Simulation summary

Crystal & Symmetry & Functional & Remark & Result & lab value \\
\hline
CuSiO$_3$·H$_2$O dioptase & - & RPBE & - & isotropic shear modulus 36.4 GPa; isotropic Young's modulus 94.8 GPa; isotropic Poisson's ratio 0.302; elastic constant C11 128 GPa; elastic constant C12 57.6 GPa; elastic constant C13 51.6 GPa & - \\
elpasolite Cs$_2$AgBiCl$_6$ & - & HSEsol & - & isotropic shear modulus 10.1 GPa; isotropic Young's modulus 27.1 GPa; isotropic Poisson's ratio 0.343; elastic constant C11 47.2 GPa; elastic constant C12 19.7 GPa; elastic constant C13 19.7 GPa & C11 42.8 GPa (single crystal, 293 K, Brillouin light scattering), C12 21.2 GPa (single crystal, 293 K, Brillouin light scattering) \\
cubic SrF2 & Fm-3m & SCAN & - & isotropic shear modulus 37.7 GPa; isotropic Young's modulus 98.0 GPa; isotropic Poisson's ratio 0.301; elastic constant C11 136 GPa; elastic constant C12 54.7 GPa; elastic constant C13 54.7 GPa & shear modulus 34.6 GPa (300 K, Hill average of single-crystal elastic constants), Young's modulus 88 GPa (298 K), Poisson's ratio 0.287 (300 K, Hill average of single-crystal elastic constants), C11 124 GPa, C12 44.6 GPa (single crystal, 298 K, adiabatic) \\
W$_5$B$_{21}$ & P6$_3$/m & DFT-HSE06 & perhaps far from converged in the k-mesh & isotropic shear modulus 266 GPa; isotropic Young's modulus 618 GPa; isotropic Poisson's ratio 0.160 & - \\
A15 Mo3Si & Pm-3n & HSE06+D3 & - & isotropic shear modulus 167 GPa; isotropic Young's modulus 424 GPa; isotropic Poisson's ratio 0.270; elastic constant C11 590 GPa; elastic constant C12 166 GPa; elastic constant C13 166 GPa & Young's modulus 304.11 GPa, C11 505 GPa (single crystal, nanoindentation) \\
huebnerite manganese tungstate & - & BEEF-vdW & - & isotropic shear modulus 43.3 GPa; isotropic Young's modulus 115 GPa; isotropic Poisson's ratio 0.332; elastic constant C11 178 GPa; elastic constant C12 70.9 GPa; elastic constant C13 88.6 GPa & - \\
zinc-blende InP & F-43m & SCAN & - & isotropic shear modulus 35.2 GPa; isotropic Young's modulus 90.3 GPa; isotropic Poisson's ratio 0.282; elastic constant C11 98.9 GPa; elastic constant C12 54.0 GPa; elastic constant C13 54.0 GPa & shear modulus 34.3 GPa (isotropic average of measured elastic constants), Young's modulus 89 GPa, Poisson's ratio 0.36, C11 101.1 GPa, C12 57.6 GPa (single crystal, 298 K) \\
AlB2-type HfB$_2$ & P6/mmm & DFT-PBE & - & isotropic shear modulus 241 GPa; isotropic Young's modulus 546 GPa; isotropic Poisson's ratio 0.135; elastic constant C11 594 GPa; elastic constant C12 66.6 GPa; elastic constant C13 122 GPa & shear modulus 228 GPa, Young's modulus 480 GPa (hexagonal), Poisson's ratio 0.12 (AlB2 type) \\
Gd3Ga5O12 & Ia-3d & rVV10 & - & isotropic shear modulus 76.0 GPa; isotropic Young's modulus 196 GPa; isotropic Poisson's ratio 0.288; elastic constant C11 251 GPa; elastic constant C12 106 GPa; elastic constant C13 106 GPa & shear modulus 88.25 GPa (garnet, single crystal, 298 K, Hill average of single-crystal constants, adiabatic, ultrasonic pulse), Young's modulus 226.2 GPa (garnet, 298 K, Hill average of single-crystal stiffnesses), Poisson's ratio 0.28 (garnet, single crystal, average from measured elastic constants, Brillouin scattering), C11 287.03 GPa (garnet, single crystal, 293 K), C12 114 GPa (garnet, single crystal, 298 K) \\
A15 V3Si & Pm-3n & r2SCAN+D3 & - & isotropic shear modulus 91.2 GPa; isotropic Young's modulus 240 GPa; isotropic Poisson's ratio 0.314; elastic constant C11 351 GPa; elastic constant C12 146 GPa; elastic constant C13 146 GPa & Young's modulus 213 GPa (ultrasonic), Poisson's ratio 0.298, C11 233.6 GPa (single crystal, 77 K, ultrasonic), C12 151 GPa (single crystal, 77 K, ultrasonic) \\
K$_2$Mg(CO$_3$)$_2$ & R-3m & PBE+D3 & - & isotropic shear modulus 26.9 GPa; isotropic Young's modulus 70.2 GPa; isotropic Poisson's ratio 0.303; elastic constant C11 166 GPa; elastic constant C12 53.2 GPa; elastic constant C13 27.7 GPa & - \\
alpha-BeH$_2$ & Ibam & vdW-DF-cx & - & isotropic shear modulus 26.2 GPa; isotropic Young's modulus 58.9 GPa; isotropic Poisson's ratio 0.126; elastic constant C11 52.1 GPa; elastic constant C12 1.5 GPa; elastic constant C13 2.4 GPa & - \\
B3 AlSb & - & AM05 & - & isotropic shear modulus 29.8 GPa; isotropic Young's modulus 75.2 GPa; isotropic Poisson's ratio 0.262; elastic constant C11 80.5 GPa; elastic constant C12 38.6 GPa; elastic constant C13 38.6 GPa & shear modulus 32.5 GPa (isotropic average), Young's modulus 79.4 GPa (zincblende, isotropic polycrystal average), Poisson's ratio 0.33 (zincblende), C11 89.4 GPa (ZnS type, single crystal, adiabatic), C12 44.27 GPa (single crystal, 300 K) \\
RbCaF$_3$ & Pm-3m & vdW-DF-cx & - & isotropic shear modulus 28.4 GPa; isotropic Young's modulus 71.5 GPa; isotropic Poisson's ratio 0.259; elastic constant C11 110 GPa; elastic constant C12 19.2 GPa; elastic constant C13 19.2 GPa & shear modulus 27.28 GPa (perovskite, 298 K, Hill average of measured single-crystal constants, ultrasonic pulse), Poisson's ratio 0.27 (perovskite, 298 K, Hill average of measured single-crystal constants, ultrasonic pulse) \\
AlB2-type ZrB2 & P6/mmm & rev-vdW-DF2 & - & isotropic shear modulus 232 GPa; isotropic Young's modulus 528 GPa; isotropic Poisson's ratio 0.137; elastic constant C11 564 GPa; elastic constant C12 58.9 GPa; elastic constant C13 126 GPa & shear modulus 221.2 GPa, Young's modulus 524 GPa (ceramic, 298 K, extrapolated to zero porosity), Poisson's ratio 0.15 (hexagonal), C11 567.8 GPa (single crystal, 300 K), C12 56.9 GPa (single crystal, 300 K), C13 120.5 GPa (single crystal, 300 K) \\
tetragonal CsPb$_2$Br$_5$ & I4/mcm & DFT-PBE & - & isotropic shear modulus 6.53 GPa; isotropic Young's modulus 16.5 GPa; isotropic Poisson's ratio 0.261; elastic constant C11 24.7 GPa; elastic constant C12 16.0 GPa; elastic constant C13 5.5 GPa & - \\